Calculated properties

crystal & space group & system & functional & remark & result & experiment \\
\hline
Ag2Au & C2/m, #12 & - & LDA & - & near-Fermi-level density of states (DOS, window half-width ≈ 0.2 eV) 0.264 states/eV per atom & - \\
I6Li2Zr & R-3, #148 & - & HSE06+D3 & - & frequency of the lowest Γ-point optical mode (negative values denote imaginary frequencies) 45.94 cm-1 & - \\
Ca2Ag8ZnHg & P-6m2 & - & r2SCAN & - & c33 134.2 GPa; c44 24.11 GPa; ν_H 0.333; longitudinal wave velocity of the polycrystalline aggregate 3.708 km/s; polycrystalline shear wave velocity 1.855 km/s; θ_D from the mean sound velocity 225.1 K & - \\
Au2CaGa2Sc & P-3m1, #164 & on the lattice of SrScAu2Ga2 & BEEF-vdW & - & near-Fermi-level density of states (DOS, window half-width ≈ 0.2 eV) 0.491 states/eV per atom & - \\
Ag2BaS4V & I222, #23 & - & HSE06 & - & enthalpy of formation -1.06 eV atom⁻¹ & - \\
NbNi2 & Immm & - & r2SCAN & - & crystallographic density D_x 9.083 g/cm^3; mean NN distance 2.569 Å; cell parameter a 2.756 Å; lattice constant b 3.540 Å; unit cell dimension c 7.883 Å; average distance from the Nb site to its 12 nearest neighbors 2.637 Å & - \\
Bi2S2Se & R-3m, #166 & -0.8% uniaxial strain along [1-100] & CAM-B3LYP & - & theoretical minimum vertical band gap 4.216 eV & - \\
BaMg2Sb2 & P-3m1, #164 & - & PET-OMat-S+D3(BJ) (machine-learned potential) & - & atomic volume 31.7 Å³/atom & volume 31.92 Å³/atom (diffraction) \\
Cl6CsInKLi & P3m1, #156 & - & HSE06 & doubtful: it includes the strain energy of another functional's geometry & E_mix (ref. Cs2LiInCl6 and K2LiInCl6, both P-3m1) 1.131 meV/atom & - \\
Ni2Pt2W & C2/m, #12 & - & PBEsol & - & incompressibility 286 GPa & - \\
MgZnS2 & Cm & - & r2SCAN & - & atomic volume 21.1 Å³/atom & - \\
AgAuCs2S4Ti & C222, #21 & - & rVV10 & - & atomic volume 27.9 Å³/atom & - \\
H2HfSe & R3m, #160 & -2.25% biaxial strain in the (0001) plane, other dimensions held & GW (G0W0@HSE06) & - & theoretical E_gap 1.33 eV & - \\
ordered FrNaTe0.75Se0.25 & I4mm, #107 & +1% uniaxial strain along [110] & PBEsol & - & E_strain 0.284 meV/atom; uniaxial normal stress (compression negative) 0.233 GPa & - \\
Ca2CdO6Se & R3, #146 & on the lattice of Ca2CdTeO6 & PBEsol & without LO-TO splitting & maximum zone-center phonon frequency (no LO-TO splitting) 612 cm-1 & - \\
CrCuTe4 & P2/m & +3% biaxial strain in the (100) plane, other dimensions held & HSE06 & - & net magnetic moment μ 0.51 μB per atom & - \\
H6LaOs & R-3m, #166 & on the lattice of ThOsH6 & HISS & doubtful: the result may have an error that comes from the set-up or the analysis & maximum site-projected spin moment 0.447 Bohr magnetons & - \\
ordered InSe0.5S0.5 & R3m, #160 & - & MACE-MPA-0 (machine-learned potential) & - & c44 12.57 GPa; ν_H 0.302; longitudinal wave velocity of the polycrystalline aggregate 2.883 km/s; polycrystalline shear wave velocity 1.536 km/s; θ_D from the mean sound velocity 172.2 K & - \\
ordered TiSe0.5S0.5 & Imma, #74 & - & PBEsol & - & enthalpy of formation -1.29 eV atom⁻¹ & - \\
Ge2Ir & P6/mmm, #191 & - & PET-OMat-S (machine-learned potential) & - & enthalpy of formation 0.43 eV atom⁻¹ & - \\
Ag5Sn & R32 & - & HSE06 & - & near-Fermi-level density of states (DOS, window half-width ≈ 0.2 eV) 0.247 states/eV per atom & - \\
AlPt2Si2 & C2/m, #12 & - & AM05 & - & atomic volume 15.9 Å³/atom & - \\
Ti2VRh9 & P-3m1 & - & HSE12s & - & atomic volume 13.4 Å³/atom & - \\
AuCuGaLa & R3m, #160 & on the lattice of LaNiCuGa & r2SCAN & - & basal-plane resistivity due to electron-phonon scattering at 300 K 36.51 μΩ cm; phonon-limited resistivity along the c axis at 300 K 151.0 μΩ cm; total EPC strength λ 1.179; 300 K electron mean free path 3.683 nm & - \\
WHfNbO6 & P312 & on the lattice of WHfTiO6 & PET-OMat-S (machine-learned potential) & without LO-TO splitting & maximum zone-center phonon frequency (no LO-TO splitting) 694 cm-1 & - \\
SrNiF6 & R-3m & -4.5% biaxial strain in the (11-20) plane & r2SCAN & - & ⟨σ_∥⟩ (tension positive) -8.229 GPa & - \\
Si6CSn4Ge & P1 & - & PET-OMAD-S (machine-learned potential) & - & polycrystalline shear wave velocity 2.838 km/s; θ_D from the mean sound velocity 335.6 K & - \\
Al3CaRu2 & P4/mmm, #123 & - & PBEsol & - & frequency of the lowest Γ-point optical mode (negative values denote imaginary frequencies) 99.19 cm-1 & - \\
Li3NbS3Te & R3m & +1% biaxial strain in the (0001) plane & r2SCAN & - & cell parameter a 9.118 Å; unit cell dimension c 9.935 Å; crystallographic density D_x 2.351 g/cm^3; mean NN distance 2.390 Å; shortest Te–X distance (X in the first shell) 2.618 Å; longest Te bond length in the first coordination shell 2.927 Å & - \\
RbRhTe2 & P-3m1, #164 & - & PBEsol & without LO-TO splitting & maximum zone-center phonon frequency (no LO-TO splitting) 203 cm-1 & - \\
CaGeRh3Si & P-6m2, #187 & - & PBEsol & without LO-TO splitting & maximum zone-center phonon frequency (no LO-TO splitting) 407 cm-1 & - \\
Ga2Te3 & Imm2, #44 & - & PET-MAD-S 1.6 (machine-learned potential) & - & atomic volume 32.0 Å³/atom & - \\